Calculated properties

When Ti2VSi2 in P4/mbm, no. 127 (-1% axial strain in the [110] direction) is calculated with LDA (VWN), the density of states within about 0.2 eV of the Fermi level is 0.554 states/eV per atom.

When GaB7N8 in P3m1, no. 156 is calculated with r²SCAN, the volume is 6.5 Å³ per atom.

When Ir2CuSn in Fm-3m, no. 225 is calculated with r2SCAN+D3(BJ), the density of states within about 0.2 eV of the Fermi level is 0.312 states/eV per atom and the mean Fermi velocity is 7.387 10⁵ m/s.

We ran HSE on SrRh2Ge2 in I4/mmm, no. 139 and found that its volume is 18.9 Å³ per atom.

We ran PBEsol+SOC on Sc4Nb3VSi4 in I-42m, no. 121 and found that its calculated band gap is 0.00 eV.

When HfZr2O6 in P-31m, no. 162 is calculated with r2SCANh, the calculated smallest direct gap is 5.041 eV.

When Ta4NiCo in I422, no. 97 (+1.5% [001] uniaxial strain, lateral dimensions fixed) is calculated with r²SCAN, the lowest optical phonon at the zone centre (negative if imaginary) is 63.02 cm⁻¹.

We ran GGA-PBEsol on Fe3RuAl8 in Immm, no. 71 (remark: doubtful: it relaxed to a cell whose proportions differ from the given one's by over 8%) and found that its transverse speed of sound in a polycrystal is 4.686 km/s and its elastic Debye temperature is 659.1 K.

We ran r²SCAN on Ga3Al4P7 in I-4m2, no. 119 and found that its formation energy is -0.65 eV per atom.

When Li2Ga2SeTe3 in C2, no. 5 is calculated with SevenNet-l3i5 (machine-learned potential), the volume is 29.1 Å³ per atom.

When ordered Ga0.2Al0.8Sb in I-4, no. 82 is calculated with GGA-PBEsol, the bulk modulus is 53 GPa.

When SrGe2 in I4_1/amd, no. 141 is calculated with WC, the density of states within about 0.2 eV of the Fermi level is 0.369 states/eV per atom.

When In2GaBSb2As2 in Pmm2 is calculated with AM05 (remark: doubtful: it includes the strain energy of another functional's geometry), the formation energy is 0.10 eV per atom.

We ran PET-OMat-S (machine-learned potential) on Zr2AuAg in P4/mmm, no. 123 and found that its volume is 19.8 Å³ per atom.

When ilmenite-type ZnSnO3 in R-3 is calculated with HISS, the calculated smallest direct gap is 4.473 eV. When it is measured, the band gap is 3.7 eV (powder, optical absorption).

We ran PET-MAD-S 1.6 (machine-learned potential) on Mg2HgZnS4 in P-4m2, no. 115 and found that its volume is 22.7 Å³ per atom.

We ran GGA-PBEsol on ordered Mg0.5Cd0.5Se in Pmn2_1, no. 31 and found that its lowest optical phonon at the zone centre (negative if imaginary) is 41.98 cm⁻¹.

We ran HSE on vacancy-ordered double perovskite Rb2PtBr6 and found that its density is 4.625 g/cm³, its mean distance to the nearest neighbour is 2.762 Å, its lattice constant a is 10.67 Å and its mean distance from the Br site to its first shell of neighbours is 2.472 Å. Experimentally, Rb2PtBr6 (Fm-3m) has a = 10.41 Å (K2PtCl6 type, cubic, X-ray powder diffraction).

When Na2Cu2ZrS4 in C2/m, no. 12 is calculated with SevenNet-0 (machine-learned potential), the volume is 18.8 Å³ per atom.

We ran HSE on SnGe7 in P-4m2 and found that its calculated smallest direct gap is 0.239 eV. In experiments on SnGe7 (alloy, Fd-3m), the band gap is 0.49 eV (film, 4 K, photoluminescence peak).

When ordered Ba0.75Sr0.25O in Cmmm, no. 65 is calculated with r2SCAN+D3(BJ), the static dielectric constant is 49.0.

We ran GGA-PBEsol on Na2HgBi in Cmcm, no. 63 (same cell size and shape as Na2AuBi) (remark: without LO-TO splitting) and found that its highest zone-center phonon frequency is 189 cm⁻¹.

When Al5N2P3 in Imm2 is calculated with HISS, the volume is 15.5 Å³ per atom.

When Zr2In in P6_3/mmc, no. 194 is calculated with GGA-PBEsol, the resistivity times mean free path, ρλ (in the basal plane) is 19.32 10⁻¹⁶ Ω m², the resistivity times mean free path, ρλ (along c) is 6.415 10⁻¹⁶ Ω m², the Poisson's ratio (Hill average) is 0.297, the longitudinal speed of sound in a polycrystal is 4.811 km/s, the transverse speed of sound in a polycrystal is 2.585 km/s and the elastic Debye temperature is 308.4 K.

When LaHS2 in P2_1/m, no. 11 is calculated with r²SCAN, the lowest optical phonon at the zone centre (negative if imaginary) is 71.04 cm⁻¹.

We ran r²SCAN on RhPb2 in Fm-3m, no. 225 and found that its lattice constant a is 6.614 Å, its density is 11.87 g/cm³, its mean distance to the nearest neighbour is 2.864 Å and its mean distance from Pb to its 4 nearest neighbours is 2.864 Å.

We ran DD-RSH-CAM on CaMg5Se6 in C2/m, no. 12 (at 4 GPa) and found that its calculated band gap is 3.55 eV.

When fcc Au is calculated with optB88-vdW, the calculated band gap is 0.00 eV. When Au (Fm-3m) is measured, the band gap is 0 eV (a metal, no gap).

When Cu3Te in Pm-3m, no. 221 is calculated with GGA-PBEsol, the volume is 14.6 Å³ per atom.

When Nb3Ru in Fm-3m, no. 225 is calculated with SCAN+rVV10, the density of states within about 0.2 eV of the Fermi level is 0.538 states/eV per atom, the mean Fermi velocity is 5.425 10⁵ m/s and the energy relative to the P4/mmm structure is 11.94 meV/atom.

When HfW2N3 in R32, no. 155 is calculated with SCAN, the density of states within about 0.4 eV of the Fermi level is 0.347 states/eV per atom.

When Mg2ZnAl6 in C2/m, no. 12 is calculated with GGA-PBEsol, the calculated band gap is 0.00 eV.